[DFT-HSE06] CSi5 [P3m1, No. 156] (remark: doubtful: it includes the strain energy of another functional's geometry): ΔH_f = 0.29 eV/atom
[DFT-r2SCAN] Co4Rh [I4/m], +2% biaxial strain in the (001) plane, other dimensions held: near-Fermi-level density of states (DOS, window half-width ≈ 0.2 eV) = 0.760 states/eV per atom, spin polarization near E_F = -62.67 %, maximum spin magnetic moment on a single atom = 2.042 Bohr magnetons, strain energy per atom = 12.09 meV atom⁻¹, average in-plane stress (tensile positive) = 8.074 GPa
[DFT-PBEsol] PbHg2S3 [Cc] (remark: doubtful: the cell's symmetry or starting geometry may have kept it from a lower structure; without LO-TO splitting): ω_max(Γ) = 279 cm-1
[r²SCAN+SOC] GaRhIrTi [I-4m2, No. 119]: near-Fermi-level density of states (DOS, window half-width ≈ 0.2 eV) = 0.261 states/eV per atom, mean carrier speed at the Fermi energy = 6.779 10⁵ m/s
[DFT-r2SCAN] AgCuLa2Ge2 [P-6m2, No. 187]: computed electronic band gap = 0.00 eV
[DFT (LDA)] InAlGaBP4 [Pm, No. 6]: mean atomic volume = 18.7 Å3/atom
[DFT (LDA)] Al3ScZn2O8 [R-3m, No. 166], on the lattice of Zn2ScGa3O8: computed electronic band gap = 3.26 eV
[RPA@r²SCAN] CaAg2Se2 [I4/mmm]: ΔH_f = -0.84 eV/atom
[DFT-HSE06] Pd7InAu4 [P-43m, No. 215]: near-Fermi-level density of states (DOS, window half-width ≈ 0.4 eV) = 0.464 states/eV per atom, highest Γ-point phonon frequency of the simulation cell = 185.7 cm-1
[PET-OMat-S (machine-learned potential)] PdTaS2 [R-3m, No. 166]: mean atomic volume = 18.1 Å3/atom
[PET-OMat-S (machine-learned potential)] CuCaSrBa2 [P4/mmm, No. 123]: mean atomic volume = 47.9 Å3/atom
[DFT-r2SCAN] zinc-blende BP [F-43m], -2.4% uniaxial strain along [001] (remark: without LO-TO splitting): ω_max(Γ) = 834 cm-1; vs experiment: unstrained BP (zinc blende, F-43m): highest zone-centre phonon 794 cm⁻¹ (300 K, Raman scattering)